Simulation summary

Calculations on AlTa$_{2}$C MAX phase with SCAN yield a mean atomic volume of 14.1 Å^3/atom.

Calculations on ZnY$_{2}$BaO$_{5}$ [Pnma] with LDA yield a static dielectric constant ε$_{0}$ of 19.3. In experiments on ZnY2BaO5 (Pnma), the static permittivity is 15.4 (ceramic, at 10 GHz).

Calculations on Ti2SnC MAX phase [P63/mmc] with AM05 yield an elastic stiffness c33 of 279 GPa, an elastic stiffness c44 of 108 GPa and an elastic stiffness c66 of 98.4 GPa.

Calculations on tetragonal molybdenum disilicide with vdW-DF3-opt2 yield an E$_{f}$ of -0.48 eV/atom. In experiments on MoSi2 (I4/mmm), the formation enthalpy is -31.48 kcal/mol, or -0.455 eV/atom (298 K).

With PBE, we obtain for rock-salt BaSe [Fm-3m] an isotropic shear modulus of 21.2 GPa, an isotropic Young's modulus of 53.3 GPa, a ν (polycrystalline) of 0.253, an elastic stiffness c11 of 80.1 GPa, an elastic stiffness c12 of 14.0 GPa and an elastic stiffness c13 of 14.0 GPa.

Calculations on powellite (calcium molybdate) with r2SCAN+D3 (remark: without LO-TO splitting) yield a highest optical phonon frequency at Γ of 898 cm^-1. In the lab, it shows a highest zone-centre phonon of 879 cm⁻¹ (spontaneous Raman).

Calculations on K2SO4 [Pnma] with PBE0 yield a calculated smallest direct band-gap energy E$_{g}$,dir of 7.92 eV.

With optB86b-vdW, we obtain for Magnéli phase tetratitanium heptoxide an a-axis length of 5.582 Å, a lattice constant b of 6.893 Å, a c lattice constant of 7.123 Å, an α of 64.22 degrees, a unit cell parameter beta of 71.29 degrees and a unit cell angle ∠(a, b) of 75.30 degrees. Experimentally, Ti4O7 (P-1) has a = 5.593 Å (X-ray diffraction, on the paper's own axes).

Calculations on cubic barium zirconate (single point on the r2SCAN geometry) with G0W0 from r2SCAN yield a calculated smallest direct band-gap energy E$_{g}$,dir of 5.47 eV. In the lab, it shows a smallest direct gap of 4.89 eV (cubic perovskite, UV-visible transmittance).

With BEEF-vdW, we obtain for AuNb$_{3}$ [Pm$\bar{3}$n] a mean atomic volume of 18.1 Å^3/atom. As measured, AuNb3 (Pm-3n) has a volume of 17.66 Å³/atom (diffraction).

With BLYP, we obtain for Li2GeO3 [Cmc21] (remark: the highest polar mode's) a zone-center transverse-optic mode frequency ω$_{TO}$ of 745 cm^-1.

Calculations on α-Sn$_{2}$Pd with r2SCAN+D4 yield an E$_{f}$ of -0.36 eV/atom. In experiments on it, the formation enthalpy is -150 kJ/mol (at 300 K, by direct drop calorimetry).

With rVV10, we obtain for LiV$_{3}$O$_{8}$ (lithium trivanadate) [P2$_{1}$/m] a mean atomic volume of 11.4 Å^3/atom. In experiments on it, the volume is 11.48 Å³/atom (diffraction).

Calculations on scheelite-type BaWO4 [I41/a] (on the r2SCAN structure) with mTASK yield a calculated energy band gap of 6.11 eV.

With optB86b-vdW, we obtain for Al (aluminum) [Fm$\bar{3}$m] an a-axis length of 4.034 Å. Measurements on it find a = 4.04 Å.

With rev-vdW-DF2, we obtain for catangasite (CTGS) an E$_{f}$ of -2.80 eV/atom.

With revPBE+D3, we obtain for CsCl-type cesium bromide [Pm$\bar{3}$m] a NAC-corrected ω$_{max}$ at Γ of 105 cm^-1 and a longitudinal optical phonon frequency at the Γ point of 105 cm^-1. As measured, it has a zone-centre LO phonon of 112 cm⁻¹ (infrared reflectivity oscillator fit).

Calculations on perovskite potassium cobalt fluoride [Pm$\bar{3}$m] with revPBE yield an a-axis length of 4.181 Å. When it is measured, a = 4.069 Å (cubic perovskite, single crystal, 293 K, X-ray diffraction).

With r2SCAN+rVV10, we obtain for SnSr$_{2}$Se$_{5}$ [P2$_{1}$2$_{1}$2] an E$_{f}$ of -1.39 eV/atom.

With HSE06, we obtain for Cu2ZnSnSe4 [I-42m] (on the r2SCAN structure) a calculated smallest direct band-gap energy E$_{g}$,dir of 0.61 eV. Experiment gives Cu2ZnSnSe4 (I-4) a band gap of 1.05 eV (single crystal, electrolyte electroreflectance).

With LAK, we obtain for V$_{6}$O$_{13}$ (hexavanadium tridecaoxide) [C2/m] an a-axis length of 11.976 Å, a lattice constant b of 3.668 Å, a c lattice constant of 10.262 Å and a unit cell parameter beta of 100.86 degrees. In experiments on it, a = 11.922, b = 3.68, c = 10.138 Å (on the paper's own axes).

With revPBE+D3, we obtain for PbBiO2Cl [Cmcm] an a-axis length of 5.663 Å, a lattice constant b of 12.277 Å and a c lattice constant of 5.613 Å. Experimentally, PbBiO2Cl (Cmcm) has a = 5.627, b = 12.425, c = 5.575 Å (diffraction, on the paper's own axes).

Calculations on KSbSe2 [P-1] with optB86b-vdW yield an E$_{f}$ of -0.71 eV/atom.

Calculations on cubic perovskite calcium zirconate with LDA yield an a-axis length of 4.064 Å. Measurements on it find a = 4.02 Å (diffraction).